Calculated properties

According to rVV10, trigonal VSTe (P3m1) has a density of 5.247 g/cm^3, an average nearest-neighbor distance of 2.533 Å, a unit cell dimension a of 3.503 Å, a lattice parameter c of 25.08 Å and an average first-shell bond length around the V site of 2.499 Å. According to PBE, orthorhombic ordered Ta$_{0.75}$Nb$_{0.25}$Si (Pmmm) has a density of 9.101 g/cm^3, an average nearest-neighbor distance of 2.571 Å, a unit cell dimension a of 3.639 Å, a cell length b of 5.154 Å, a lattice parameter c of 7.277 Å and an average Si-site bond length (6 nearest neighbors) of 2.574 Å. According to PBE+D3(BJ), triclinic ordered PtS$_{0.5}$Se$_{1.5}$ (P$\bar{1}$) has a density of 9.491 g/cm^3, an average nearest-neighbor distance of 2.462 Å, a unit cell dimension a of 4.807 Å, a cell length b of 6.446 Å and a lattice parameter c of 7.444 Å. According to PBE, tetragonal KLaRu$_{2}$Se$_{6}$ (P4/mmm) has a density of 5.848 g/cm^3, an average nearest-neighbor distance of 2.653 Å, a unit cell dimension a of 4.876 Å, a lattice parameter c of 10.20 Å and an average Se-site bond length (2 nearest neighbors) of 2.540 Å. According to PBEsol, LiPt2Ge (Fm-3m) has a density of 14.27 g/cm^3, an average nearest-neighbor distance of 2.609 Å, a unit cell dimension a of 6.024 Å and an average Pt-site bond length (8 nearest neighbors) of 2.609 Å. At the PBE level, CrAl3O6 (R3) shows a density of 4.196 g/cm^3, an average nearest-neighbor distance of 1.886 Å, a unit cell dimension a of 4.867 Å, a lattice parameter c of 13.25 Å and an average Cr-site bond length (6 nearest neighbors) of 2.000 Å. According to PBE, tetragonal PbSrTi$_{2}$O$_{6}$ (P4/mmm) has a density of 6.530 g/cm^3, an average nearest-neighbor distance of 2.136 Å, a unit cell dimension a of 3.954 Å, a lattice parameter c of 7.915 Å and an average Pb-site bond length (12 nearest neighbors) of 2.816 Å. Measurements on Sr2InTaO6 (I4/m) find a = 5.778, c = 8.193 Å (diffraction). According to r2SCAN, Sr2InTaO6 (I4/m) has a density of 6.973 g/cm^3, an average nearest-neighbor distance of 2.126 Å, a unit cell dimension a of 5.717 Å, a lattice parameter c of 8.264 Å and a minimum distance from In to any other atom of 2.145 Å. According to PBE, trigonal InBAl$_{2}$N$_{4}$ (P3m1) has a density of 4.539 g/cm^3, an average nearest-neighbor distance of 1.808 Å, a unit cell dimension a of 3.121 Å, a lattice parameter c of 10.22 Å and an average B-site bond length (4 nearest neighbors) of 1.784 Å. At the PBE+D3(BJ) level, orthorhombic InB$_{7}$N$_{8}$ (Pmm2) shows a density of 3.046 g/cm^3, an average nearest-neighbor distance of 1.502 Å, a unit cell dimension a of 2.619 Å, a cell length b of 13.32 Å, a lattice parameter c of 4.728 Å and an average In-site bond length (3 nearest neighbors) of 1.785 Å. In experiments on ScCuO2 (R-3m), a = 3.216, c = 17.089 Å (3-layer polytype, diffraction). At the r2SCAN level, delafossite ScCuO$_{2}$ (R$\bar{3}$m) shows a density of 4.548 g/cm^3, an average nearest-neighbor distance of 1.902 Å, a unit cell dimension a of 3.224 Å, a lattice parameter c of 17.10 Å and an average Sc-site bond length (6 nearest neighbors) of 2.123 Å. Experiment gives AlScO3 (perovskite, Pnma) a density of 4.28 g/cm³. According to PBE+D3(BJ), trigonal AlScO$_{3}$ (P3m1) has a density of 3.574 g/cm^3, an average nearest-neighbor distance of 1.881 Å, a unit cell dimension a of 3.131 Å, a lattice parameter c of 6.563 Å and an average Sc-site bond length (6 nearest neighbors) of 2.113 Å. According to PBEsol, Cu3Au3Sn2 (R-3m) has a density of 12.81 g/cm^3, an average nearest-neighbor distance of 2.643 Å, a unit cell dimension a of 4.524 Å, a lattice parameter c of 22.35 Å and an average first-shell bond length around the Cu site of 2.789 Å. In the lab, GaSe (hexagonal (lamellar)) shows a density of 5.01 g/cm³. At the PBE+D3(BJ) level, GaSe (Fm-3m) shows a density of 6.114 g/cm^3, an average nearest-neighbor distance of 2.723 Å, a unit cell dimension a of 5.446 Å and a minimum distance from Ga to any other atom of 2.723 Å. At the PBEsol level, tetragonal CaPbZr$_{2}$O$_{6}$ (P4mm) shows a density of 6.137 g/cm^3, an average nearest-neighbor distance of 2.113 Å, a unit cell dimension a of 4.079 Å, a lattice parameter c of 8.550 Å and an average Zr-site bond length (6 nearest neighbors) of 2.094 Å. At the PBEsol level, hexagonal CuTiN$_{2}$ (P6$_{3}$/mmc) shows a density of 6.146 g/cm^3, an average nearest-neighbor distance of 2.090 Å, a unit cell dimension a of 2.970 Å, a lattice parameter c of 9.860 Å and an average Ti-site bond length (6 nearest neighbors) of 2.068 Å.